Task: estimate the TM result for Ti10VCr (space group P-62m) (1 + 1 superlattice).
Answer: net moment 0.25 μB/atom

Task: estimate the MS2 result for TiNbCo4 (space group No. 216) (1/1 superlattice).
Answer: net moment 0.69 μB/atom

Task: estimate the OFR2 result for W2Co5Ir5 (space group No. 47) (1/1 superlattice).
Answer: net moment 0.15 μB/atom

Task: estimate the HSE12 result for CrMnAs2 (space group No. 31).
Answer: net moment 1.63 μB/atom

Task: estimate the r2SCAN+SOC result for Cu2AlFeS4 (space group No. 82).
Answer: net moment 0.62 μB/atom

Task: estimate the r2SCAN result for Sr2FeRuO6 (space group No. 225).
Answer: net moment 0.80 μB/atom

Q: What does r2SCAN give for MnPd4Ni3 (space group No. 139)?
A: The net moment is 0.96 μB/atom.

Q: What does LDA give for MnRu2Sb (space group P4/mmm)?
A: The net moment is 0.97 μB/atom.

Task: estimate the PBEsol result for MnFeW2P4 (space group No. 187) (2/2 superlattice).
Answer: net moment 0.20 μB/atom

Q: What does r2SCAN+rVV10 give for MgMnW2O8 (space group No. 3) (1/1 superlattice) (remark: not the ground state)?
A: The net moment is 0.42 μB/atom.

Task: estimate the r2SCAN result for CoPdNi2 (space group No. 166).
Answer: net moment 0.89 μB/atom

Task: estimate the HSE06 result for MnCdSe2 (space group P-6m2) (4 + 4 superlattice) (remark: not the ground state).
Answer: net moment 1.25 μB/atom

Q: What does MS1 give for NdYGa4Sb2 (space group No. 123) (1/1 superlattice) (remark: doubtful: the cells may be in different spin or electronic states, so their differences needn't come from the stated change)?
A: The net moment is 0.39 μB/atom.

Task: estimate the PBEsol result for MnCoSi (space group No. 194).
Answer: net moment 0.82 μB/atom

Task: estimate the PBEsol+SOC result for GdYAl4 (space group No. 216) (1/1 superlattice).
Answer: net moment 1.26 μB/atom

Task: estimate the MS-PBEl result for Ta3FeNi (space group No. 65) (1/1 superlattice).
Answer: net moment 0.35 μB/atom

Task: estimate the SCAN result for CrFeIr6 (space group P4/mmm) (1 + 1 superlattice).
Answer: net moment 0.57 μB/atom

Task: estimate the optPBE-vdW result for Au2MnRhS4 (space group No. 3) (1/1 superlattice).
Answer: net moment 0.25 μB/atom

Task: estimate the PBEsol+SOC result for Co6AlGa (space group No. 123) (1/1 superlattice).
Answer: net moment 0.91 μB/atom

Task: estimate the PBEsol result for WPtRhCo (space group No. 28) (2/2 superlattice).
Answer: net moment 0.16 μB/atom

Task: estimate the AM05 result for Fe3CuSb4Te4 (space group No. 6) (remark: not the ground state).
Answer: net moment 0.71 μB/atom

Q: What does PBEsol give for Zn3Ir3Co2 (space group No. 59) (2/2 superlattice) (remark: doubtful)?
A: The net moment is 0.06 μB/atom.

Q: What does WC give for MnFeCo6Ga4 (space group No. 65) (1/1 superlattice)?
A: The net moment is 0.80 μB/atom.

Task: estimate the HSEsol result for CrHfN2 (space group No. 141).
Answer: net moment 0.71 μB/atom

Task: estimate the TASK result for CaMnO2 (space group No. 123) (1/1 superlattice) (remark: not the ground state).
Answer: net moment 1.25 μB/atom

Q: What does PBEsol+SOC give for TaNbMn2Ni4 (space group P4/mmm) (1 + 1 superlattice)?
A: The net moment is 0.60 μB/atom.

Task: estimate the PBEsol result for MoCo4Pt (space group F-43m).
Answer: net moment 0.48 μB/atom

Task: estimate the PBEsol result for MnCoPtAl (space group F-43m).
Answer: net moment 1.25 μB/atom

Q: What does LDA (VWN) give for NbVFe (space group P4/mmm) (1 + 1 superlattice)?
A: The net moment is 0.16 μB/atom.

Experiment gives MnCo2Sn (Fm-3m) a saturation moment per atom of 1.27 μB (saturation magnetisation).
Task: estimate the HSE06 result for MnCo2Sn (space group P4/mmm).
Answer: net moment 1.73 μB/atom

Q: What does MGGAC give for HfVSe4 (space group No. 164) (2/2 superlattice)?
A: The net moment is 0.18 μB/atom.

Task: estimate the r2SCAN result for TaRuCoAl (space group No. 216).
Answer: net moment 0.25 μB/atom